formula & symmetry & system & method & remark & result & observed \\
\hline
triclinic Mo2S4V & P-1 & Cr_{V}, site fraction 1/4 & DFT (PBEsol) & - & unit cell dimension a 3.145 Å; b lattice parameter 5.949 Å; lattice parameter c 6.480 Å; average distance from the impurity site to the 6 nearest atoms 2.380 Å; relative variation of the volume per atom -0.005 % & - \\
monoclinic Mn3NiP4 & Pm & - & DFT (PBEsol) & - & unit cell dimension a 5.211 Å; b lattice parameter 2.961 Å; lattice parameter c 5.802 Å; crystal density 6.445 g/cm³; mean nearest-neighbour (NN) spacing 2.231 Å; mean interatomic distance between nickel and its 6 nearest neighbouring atoms 2.314 Å & - \\
tetragonal Cu3TiZn4 & P4/mmm & Pd_{Cu} (site 3 of 3), site fraction 1/12 & DFT (PBEsol) & - & unit cell dimension a 3.911 Å; lattice parameter c 6.877 Å; average distance from the impurity site to the 12 nearest atoms 2.647 Å; relative variation of the volume per atom 0.948 % & - \\
tetragonal Al4CoCu3 & P4/mmm & Zn_{Al} (next to 6 Al and 8 Cu), site fraction 1/16 & r2SCAN meta-GGA & - & unit cell dimension a 2.905 Å; lattice parameter c 11.84 Å; average distance from the impurity site to the 14 nearest atoms 2.726 Å; relative variation of the volume per atom -0.177 % & - \\
trigonal C2KPdRb & P31m & - & HSE06 hybrid DFT & - & unit cell dimension a 9.167 Å; lattice parameter c 10.56 Å & - \\
hP16-B3W & - & - & r2SCAN meta-GGA & - & unit cell dimension a 5.181 Å; lattice parameter c 6.297 Å & a = 5.199, c = 6.347 Å (hexagonal, 300 K, powder X-ray diffraction) \\
hexagonal Bi2O9Si3 & P63/m & Be_{Bi}, site fraction 1/4 & DFT (PBEsol) & - & unit cell dimension a 6.754 Å; lattice parameter c 9.674 Å; average distance from the impurity site to the 3 nearest atoms 1.559 Å; relative variation of the volume per atom -0.657 % & - \\
hexagonal Cd3S2Te & P63mc & - & r2SCAN meta-GGA & - & unit cell dimension a 4.317 Å; lattice parameter c 21.15 Å & - \\
tetragonal Ag2PdSc3 & P4/mmm & - & r2SCAN meta-GGA & - & unit cell dimension a 3.365 Å; lattice parameter c 10.18 Å; crystal density 6.586 g/cm³; mean nearest-neighbour (NN) spacing 2.909 Å; smallest interatomic separation 2.869 Å & - \\
La3CuO6 & P2/m & - & HSE06 hybrid DFT & - & unit cell dimension a 3.964 Å; b lattice parameter 5.597 Å; lattice parameter c 6.849 Å; crystal density 6.473 g/cm³; mean nearest-neighbour (NN) spacing 2.091 Å; β angle of the conventional unit cell 103.4 degrees & - \\
triclinic In2O5Si & P-1 & Pb_{In} (site 4 of 4), site fraction 1/8 & r2SCAN meta-GGA & - & unit cell dimension a 6.362 Å; b lattice parameter 7.728 Å; lattice parameter c 8.652 Å; average distance from the impurity site to the 6 nearest atoms 2.321 Å; relative variation of the volume per atom 2.296 % & - \\
rhombohedral AlBiCd2O6 & R3 & Zn_{Cd} (site 2 of 2), site fraction 1/8 & r2SCAN meta-GGA & - & unit cell dimension a 5.340 Å; lattice parameter c 14.87 Å; average distance from the impurity site to the 6 nearest atoms 2.241 Å; relative variation of the volume per atom -1.417 % & - \\
monoclinic Al11Sr3 & C2/m & Ge_{Al} (12-fold site), site fraction 1/22 & r2SCAN meta-GGA & doubtful: the cells may differ in a second way, such as a distortion that only some of them made, so their differences needn't come from the stated change & unit cell dimension a 13.48 Å; b lattice parameter 11.59 Å; lattice parameter c 4.319 Å; average distance from the impurity site to the 12 nearest atoms 3.393 Å; relative variation of the volume per atom 4.924 % & - \\
tetragonal Cl5Cs3Mn & I4/mcm & - & r2SCAN meta-GGA & - & unit cell dimension a 9.242 Å; lattice parameter c 14.87 Å & a = 9.214, c = 14.908 Å (Cs3CoCl5 type) \\
cubic AlMn & Pm-3m & Re_{Al}, site fraction 1/16 & r2SCAN meta-GGA & - & unit cell dimension a 3.036 Å; average distance from the impurity site to the 8 nearest atoms 2.663 Å; relative variation of the volume per atom 0.491 % & - \\
alpha-Pa & - & - & r2SCAN meta-GGA & - & unit cell dimension a 3.929 Å; lattice parameter c 3.167 Å & a = 3.92 Å (bc tetragonal) \\